DFT results

Experimentally, unstrained BaZrO3 (cubic perovskite, Pm-3m) has a band gap of 5.3 eV. We ran PBEsol+SOC on cubic BaZrO₃ (Pm3̄m) (on the lattice of BaNpO3) and found that its calculated Eg is 2.83 eV.

When WC2 (R-3m) is calculated with PBEsol, the volume per atom is 8.4 Å^3/atom.

We ran EAM (force field) on Co5Pd (P-3m1) and found that its B0 is 178 GPa.

When orthorhombic MgRh₄Ga₃ (Cmmm) is calculated with vdW-DF2, the calculated Eg is 0.00 eV.

When Ti2Nb2MoNi (P4mm) is calculated with LDA (remark: doubtful: it includes the strain energy of another functional's geometry), the E_f is -0.11 eV atom⁻¹.

When orthorhombic Sc₃ZnC (Cmcm) is calculated with MACE-MPA-0 (machine-learned potential), the GH is 38.45 GPa, the E_VRH is 98.01 GPa, the Poisson's ratio (Hill) is 0.275, the aggregate compressional wave velocity VP is 5.616 km s⁻¹, the transverse sound velocity vt of the polycrystalline aggregate is 3.130 km s⁻¹ and the ΘD (elastic) is 396.2 K.

We ran HSE06 on orthorhombic TaCoTe₅ (Cmcm) and found that its calculated Eg is 0.00 eV.

We ran r2SCAN on tetragonal Ca₂Ni₄AgAs₃ (P4̄m2) and found that its N(E) within ~0.2 eV of EF is 0.517 states/eV per atom.

When triclinic C₅H₉F₄Hg₂NO₂ (P1) is calculated with HSE06+D3, the calculated lowest direct band-gap energy E_dir is 4.065 eV.

We ran PET-MAD-S 1.6 (machine-learned potential) on trigonal Ti₃TaAl₂N₂ (P3̄m1) (-1% uniaxial strain along [11-20]) and found that its volume per atom is 13.2 Å^3/atom.

When Na2BaSrB2O6 (Cm) is calculated with PBE0-1/3, the calculated Eg is 7.00 eV.

When C10H10Cl4N2Pt (C2/m) is measured, the volume is 11.74 Å³/atom (173 K, diffraction). When monoclinic C₁₀H₁₀Cl₄N₂Pt (C2/m) is calculated with PET-MAD-S 1.6+D3(BJ) (machine-learned potential), the volume per atom is 11.3 Å^3/atom.

We ran PBEsol on triclinic TeSe₃O (P1) (-1.5% biaxial strain in the (001) plane) and found that its volume per atom is 23.4 Å^3/atom.

When GaAl5P5Sb (P3m1) is calculated with LDA, the N(E) within ~0.4 eV of EF is 0.059 states/eV per atom.

We ran MACE-MPA-0 (machine-learned potential) on rhombohedral MnCr₂SiSe₆ (R3) (remark: without LO-TO splitting) and found that its top zone-centre optical mode is 248 cm⁻¹.

We ran r2SCAN on tetragonal Sr₃TiFe₂O₉ (P4/mmm) and found that its N(E) within ~0.4 eV of EF is 0.109 states/eV per atom, its electron spin polarization in an energy window around EF is 26.25 % and its maximum local spin moment is 3.409 μB.